First-principles data

Formula	Symmetry	System	Theory	Remark	Result	observed
Pt2GeSi	#123	-	DFT-PBEsol	-	formation energy per atom -0.29 eV atom⁻¹	-
pyrite-type PtBi2	Pa-3	-	PET-OMAD-S (machine-learned potential)	-	B_0 88 GPa	-
TiAg	#164	-	DFT-r2SCAN	-	density of states within about 0.2 eV of the Fermi energy 0.783 states/eV per atom; average electron speed at the Fermi level 2.343 10⁵ m/s; directionally averaged bare plasma frequency 2.507 eV; ħω_p,ab 2.404 eV; Drude ħω_p (c-axis component) 2.701 eV; mean ρ_0 × λ over crystal directions 18.85 10⁻¹⁶ Ω m²	-
hexagonal Na3Sb	P63/mmc	-	rSCAN	-	cell volume per atom 29.4 A^3/atom	volume = 29.48 Å³/atom (diffraction)
rock-salt BaO	Fm-3m	-	DFT-PBEsol	-	orientationally averaged effective hole mass (harmonic average) 0.962 m₀; G_H 37.63 GPa; Young's modulus (Voigt–Reuss–Hill average) 97.26 GPa; C11 136.0 GPa; C12 49.03 GPa	shear modulus = 36.7 GPa, C11 = 125.7 GPa (single crystal, 293 K, ultrasonic), C12 = 48.1 GPa (single crystal, 293 K, ultrasonic)
Hf2TiB6	#166	-	PET-OMAD-S (machine-learned potential)	-	formation energy per atom -1.05 eV atom⁻¹	-
body-centered cubic Mo	-	-	DFT-PBE	-	B_0 261 GPa	bulk modulus = 266 GPa (isothermal, piston-cylinder compression)
CdZn2Sb2	#164	-	DFT-r2SCAN	-	cell volume per atom 24.1 A^3/atom	-
TiSi2C3	#119	(001) biaxial strain, ε = +1%	DFT-PBEsol	-	(001) out-of-plane strain -0.867 %	-
Ta	#229	(001) biaxial strain, ε = -0.75%	DFT-PBE	-	cell volume per atom 18.2 A^3/atom	unstrained Ta (Im-3m): volume = 18.01 Å³/atom (diffraction)
NiSi2	#225	-2.25% uniaxial deformation along [001], cell otherwise fixed	vdW-DF	-	calculated electronic band gap 0.00 eV	-
Na3Li5O4	#215	-	DFT-PBEsol	doubtful: the cell and its end members may not have kept one structure	energy relative to the composition-weighted average of Li2O and Na2O in their Fm-3m forms 127.0 meV/atom	-
rock-salt SrSe	-	-	DFT-PBEsol	-	average κ_L at 300 K 14.89 W/(m K); κ_l,avg (300 K, no isotope scattering) 15.84 W/(m K)	-
rock-salt TiN	#225	-	DFT-PBE	-	density of states within about 0.2 eV of the Fermi energy 0.431 states/eV per atom; average electron speed at the Fermi level 6.909 10⁵ m/s; directionally averaged bare plasma frequency 7.594 eV; mean ρ_0 × λ over crystal directions 6.141 10⁻¹⁶ Ω m²	plasma energy = 7 eV
palladinite (PdO)	-	at p = 15 GPa	PET-OMAD-S (machine-learned potential)	-	B_0 234 GPa	-
NaTaN2	#166	-	DFT-HSE06	-	calculated direct gap E_g,dir 2.860 eV	-
SrPd	#63	-	DFT (LDA)	-	density of states within about 0.2 eV of the Fermi energy 0.249 states/eV per atom; average electron speed at the Fermi level 3.397 10⁵ m/s	-
alpha-LiAlO2	#166	uniaxial [0001] strain of -1.5%	DFT-PBEsol	-	a 2.808 angstrom; c lattice constant 13.98 angstrom; ρ 3.438 g/cm³; mean nearest-neighbour (NN) spacing 1.958 angstrom; minimum first-shell coordination distance d_min of Li 2.086 angstrom; largest Li–ligand distance in the first coordination shell 2.086 angstrom	unstrained LiAlO2 (R-3m): a = 2.8, c = 14.216 Å (powder, X-ray diffraction); unstrained LiAlO2 (α, R-3m): density = 3.4 g/cm³ (theoretical density)
SnGe	F-43m	-	DFT-PBEsol	-	G_H 31.00 GPa; Young's modulus (Voigt–Reuss–Hill average) 77.85 GPa; C11 82.71 GPa; C12 38.34 GPa; C44 38.78 GPa; Poisson's ratio from the Hill-averaged bulk and shear moduli 0.256	-
RbO3I	#160	-	DFT-r2SCAN	-	ρ 4.659 g/cm³; a 6.391 angstrom; c lattice constant 7.870 angstrom	density = 4.56 g/cm³, a = 6.413 Å
Ge-I	-	-	DFT-r2SCAN	-	calculated electronic band gap 0.33 eV	-
CaZn2As2	#164	-	DFT-PBE	-	electron band mass 0.18 m₀	-
Rb	Im-3m	at 8 GPa	DFT-PBEsol	-	density of states within about 0.2 eV of the Fermi energy 0.975 states/eV per atom; average electron speed at the Fermi level 5.275 10⁵ m/s; C11 22.51 GPa; C12 22.92 GPa; C44 7.80 GPa	Rb (Im-3m) at ambient pressure: C11 = 2.96 GPa (single crystal, 298 K), C12 = 2.44 GPa (single crystal, 298 K); Rb (cubic, Im-3m) at ambient pressure: C44 = 1.71 GPa (single crystal, 170 K)
PtCu	#194	-	DFT-PBEsol	-	in-plane ρ_0 × λ (⊥ c) 7.404 10⁻¹⁶ Ω m²; c-axis resistivity–mean free path product 6.639 10⁻¹⁶ Ω m²	-